First-principles data

When gray As is calculated with optB88-vdW, the volume per atom is 23.0 Å3/atom. Experimentally, it has a volume of 21.53 Å³/atom (diffraction).

When Sr2Si5N8 [Pmn21] is calculated with HSEsol, the volume per atom is 11.9 Å3/atom.

When scheelite-type NaIO4 [I41/a] is calculated with hybrid DFT (HSE06), the volume per atom is 14.4 Å3/atom. As measured, it has a volume of 14.18 Å³/atom (diffraction).

We ran r2SCAN+D3 on rocksalt LiBr [Fm-3m] and found that its volume per atom is 19.9 Å3/atom. In the lab, it shows a volume of 20.81 Å³/atom (diffraction).

We ran PBE+D3 on tetragonal KO2 and found that its volume per atom is 16.9 Å3/atom. Experimentally, it has a volume of 18.16 Å³/atom (diffraction).

We ran AM05 on NdN (neodymium nitride) [Fm-3m] and found that its volume per atom is 16.7 Å3/atom. As measured, it has a volume of 17.18 Å³/atom (diffraction).

When SnCs2I6 double perovskite is calculated with BEEF-vdW, the volume per atom is 50.4 Å3/atom. In experiments on SnCs2I6 (Fm-3m), the volume is 43.67 Å³/atom (293 K, diffraction).

When Li2MoO6Te [P21/c] is calculated with SCAN, the volume per atom is 12.1 Å3/atom. When Li2MoO6Te (P21/c) is measured, the volume is 12.17 Å³/atom (293 K, diffraction).

When ZnAl2O4 spinel [Fd-3m] is calculated with PBE+D3, the volume per atom is 9.6 Å3/atom. Measurements on it find a volume of 9.46 Å³/atom (diffraction).

When CsTbCdSe3 (cesium terbium cadmium selenide) [Cmcm] is calculated with r2SCAN+D4, the volume per atom is 31.6 Å3/atom. Measurements on CsTbCdSe3 (Cmcm) find a volume of 31.23 Å³/atom (153 K, diffraction).

We ran revPBE on CsLu7Se11 [Cmce] and found that its volume per atom is 30.0 Å3/atom. Experimentally, it has a volume of 28.19 Å³/atom (293 K, diffraction).

When kagome-staircase V2Ni3O8 is calculated with DFT (r2SCAN), the volume per atom is 10.5 Å3/atom. When it is measured, the volume is 10.74 Å³/atom (diffraction).

We ran r2SCAN+D3 on alpha-alane (AlH3) and found that its volume per atom is 8.1 Å3/atom. As measured, AlH3 (Pnnm) has a volume of 9.52 Å³/atom (293 K, diffraction).

We ran MS2 on B33 PtHf and found that its volume per atom is 18.2 Å3/atom. Measurements on PtHf (Pm-3m) find a volume of 16.85 Å³/atom (diffraction).

We ran RPBE on Ruddlesden–Popper Ti2Sr3O7 [I4/mmm] and found that its volume per atom is 13.6 Å3/atom. When Ti2Sr3O7 (I4/mmm) is measured, the volume is 12.92 Å³/atom (diffraction).

We ran PBE+D3 on BaHgSe2 (barium mercury selenide) [Pmc21] and found that its volume per atom is 30.8 Å3/atom. In experiments on it, the volume is 30.76 Å³/atom (153 K, diffraction).

When beta-AuTi3 [Pm-3n] is calculated with DFT (PBE), the volume per atom is 16.7 Å3/atom. In the lab, it shows a volume of 16.54 Å³/atom (diffraction).

We ran rev-vdW-DF2 on rhombohedral Sb [R-3m] and found that its volume per atom is 31.3 Å3/atom. Measurements on Sb (R-3m) find a volume of 30.20 Å³/atom (diffraction).

When NaBO2 [R-3c] is calculated with AM05, the volume per atom is 11.2 Å3/atom. In experiments on it, the volume is 11.08 Å³/atom (diffraction).

When Li2Pd3B (lithium palladium boride) [P4332] is calculated with RPBE, the volume per atom is 13.6 Å3/atom. In the lab, it shows a volume of 12.83 Å³/atom (diffraction).

When VNa3B6O13 [P212121] is calculated with AM05, the volume per atom is 11.1 Å3/atom. Measurements on VNa3B6O13 (P212121) find a volume of 10.77 Å³/atom (273 K, diffraction).

When In4Ba5Te4S7 [Imm2] is calculated with hybrid DFT (HSE06), the volume per atom is 32.2 Å3/atom. When it is measured, the volume is 31.43 Å³/atom (293 K, diffraction).

We ran DFT (r2SCAN) on zinc-blende GaAs [F-43m] and found that its volume per atom is 22.7 Å3/atom. As measured, it has a volume of 22.59 Å³/atom (diffraction).

When LuSi (lutetium silicide) [Cmcm] is calculated with DFT (PBE), the volume per atom is 20.0 Å3/atom.

When intermetallic HfAu [P4/nmm] is calculated with r2SCAN+D3, the volume per atom is 19.0 Å3/atom.

We ran DFT-LDA on SiS2-type BeBr2 and found that its volume per atom is 24.4 Å3/atom. In the lab, it shows a volume of 26.77 Å³/atom (diffraction).

When zircon-type TmPO4 is calculated with BLYP, the volume per atom is 12.1 Å3/atom. In experiments on it, the volume is 11.62 Å³/atom (diffraction).

We ran PET-OMATPES (a learned potential that was trained on r2SCAN), at its own relaxed structure and not DFT's on rocksalt ThN [Fm-3m] and found that its volume per atom is 17.3 Å3/atom. As measured, it has a volume of 17.07 Å³/atom (diffraction).

When α-Cd3As2 [I41/acd] is calculated with DFT-LDA, the volume per atom is 24.3 Å3/atom. As measured, Cd3As2 (I41/acd) has a volume of 25.36 Å³/atom (100 K, diffraction).

When PrNi5 [P6/mmm] is calculated with revPBE, the volume per atom is 14.6 Å3/atom. In experiments on it, the volume is 14.12 Å³/atom (diffraction).

When Rb5Li6B11O22 [C2] is calculated with DFT (PBE), the volume per atom is 12.9 Å3/atom. When it is measured, the volume is 12.34 Å³/atom (153 K, diffraction).

When olivine MnLiPO4 is calculated with r2SCAN+D4, the volume per atom is 10.6 Å3/atom. As measured, it has a volume of 10.81 Å³/atom (diffraction).